Computed values

AgMo3 in P4/mmm / PET-OMAD-S (machine-learned potential) / mean atomic volume 15.7 Å³/atom
B2 cobalt aluminide, [001] axis strained uniaxially by +1% / SevenNet-l3i5 (machine-learned potential) / mean atomic volume 11.7 Å³/atom
lithium antimonide in Fm3̄m, [111] axis strained uniaxially by -2.25% / PBEsol+D3(BJ) / mean atomic volume 15.6 Å³/atom [measured: unstrained Li3Sb (Fm-3m): volume = 17.75 Å³/atom (diffraction)]
ordered W₀.₅Mo₀.₅N in P3m1 / DFT (PBEsol) / mean atomic volume 11.5 Å³/atom
TaSiC₂ in P4̄m2 / SevenNet-0 (machine-learned potential) / mean atomic volume 12.3 Å³/atom
ordered Ge₀.₅Si₀.₅C in R3m, (112̄0) biaxial strain, ε = -2.4% / SevenNet-l3i5 (machine-learned potential) / mean atomic volume 11.6 Å³/atom
ScCuS₂ in P3m1 / DFT (PBEsol) / mean atomic volume 17.6 Å³/atom [measured: volume = 18.40 Å³/atom (diffraction)]
fluorite-type cobalt disilicide / DFT (LDA) / mean atomic volume 12.3 Å³/atom [measured: volume = 12.87 Å³/atom (diffraction)]
Ti₂PtAl in P3m1 / DFT (PBEsol) / mean atomic volume 15.7 Å³/atom
α-germanium telluride, (0001) biaxial strain, ε = +2.4% / DFT (PBEsol) / mean atomic volume 26.8 Å³/atom [measured: unstrained GeTe (Fm-3m): volume = 27.27 Å³/atom (diffraction)]
rock-salt rubidium fluoride in Fm3̄m / PBE+D3 / mean atomic volume 23.1 Å³/atom [measured: volume = 22.43 Å³/atom (diffraction)]
SiB6 in Pm-3m / DFT (PBEsol) / mean atomic volume 9.9 Å³/atom [measured: volume = 10.06 Å³/atom (diffraction)]
NiAs-type SnCu, [0001] axis strained uniaxially by -1% / DFT (LDA) / mean atomic volume 17.6 Å³/atom [measured: unstrained SnCu (P63/mmc): volume = 19.33 Å³/atom (diffraction)]
rhombohedral antimony in R3̄m, at a pressure of 2 GPa / DFT (LDA) / mean atomic volume 28.7 Å³/atom [measured: Sb (R-3m) at ambient pressure: volume = 30.21 Å³/atom (299 K, diffraction)]
rock-salt zinc oxide in Fm3̄m, at a pressure of 3 GPa / PET-OMAD-S (machine-learned potential) / mean atomic volume 9.6 Å³/atom [measured: ZnO (P63mc) at ambient pressure: volume = 11.80 Å³/atom (diffraction)]
Al in I41/amd / PW91 / mean atomic volume 19.3 Å³/atom [measured: Al (Fm-3m): volume = 16.60 Å³/atom (diffraction)]
CuPt-ordered In₀.₅Al₀.₅P in R3m / DFT (PBE) / mean atomic volume 23.5 Å³/atom
B2 TiRu in Pm3̄m / optB88-vdW / mean atomic volume 14.6 Å³/atom [measured: volume = 14.42 Å³/atom (diffraction)]
TaW₂ in P3̄m1 / DFT (r2SCAN) / mean atomic volume 16.5 Å³/atom
zinc-blende Si₀.₅Ge₀.₅ / DFT (r2SCAN) / mean atomic volume 21.3 Å³/atom
BaAlGeH in P3m1 / DFT (r2SCAN) / mean atomic volume 21.7 Å³/atom [measured: volume = 21.32 Å³/atom (300 K, diffraction)]
kotulskite (palladium monotelluride) in P6₃/mmc, [0001] axis strained uniaxially by -3.6% / DFT (PBEsol) / mean atomic volume 20.8 Å³/atom [measured: unstrained PdTe (P63/mmc): volume = 21.17 Å³/atom (diffraction)]
beta-PdCu, [110] axis strained uniaxially by +2% / MACE-MPA-0 (machine-learned potential) / mean atomic volume 13.9 Å³/atom [measured: unstrained PdCu (Pm-3m): volume = 13.34 Å³/atom (diffraction)]
yttrium phosphide in Fm3̄m / DFT (LDA) / mean atomic volume 21.4 Å³/atom [measured: volume = 22.69 Å³/atom (diffraction)]
NaInSe2 in R-3m / rSCAN / mean atomic volume 24.0 Å³/atom [measured: volume = 23.79 Å³/atom (diffraction)]
AlB2-type vanadium diboride in P6/mmm, at a pressure of 15 GPa / DFT (PBE) / mean atomic volume 7.5 Å³/atom [measured: VB2 (P6/mmm) at ambient pressure: volume = 7.93 Å³/atom (295 K, diffraction)]
SrMgO₂ in P4/mmm / rigid-ion Morse (force field) / mean atomic volume 14.0 Å³/atom
O3-NaRhO₂ / DFT (LDA) / mean atomic volume 10.3 Å³/atom [measured: volume = 10.75 Å³/atom (diffraction)]
TiRuGe in P4/nmm / DFT (r2SCAN) / mean atomic volume 16.1 Å³/atom
CaZn₃O₄ in P4̄3m / DFT (PBE) / mean atomic volume 13.6 Å³/atom
tetragonal platinum(II) sulfide, at a pressure of 8 GPa / DFT (PBEsol) / mean atomic volume 17.3 Å³/atom [measured: PtS (P42/mmc) at ambient pressure: volume = 18.36 Å³/atom (diffraction)]
PbTiO3 in P4mm, +2% biaxial strain in the (001) plane / optB88-vdW / mean atomic volume 12.9 Å³/atom [measured: unstrained PbTiO3 (P4mm): volume = 12.66 Å³/atom (90 K, diffraction)]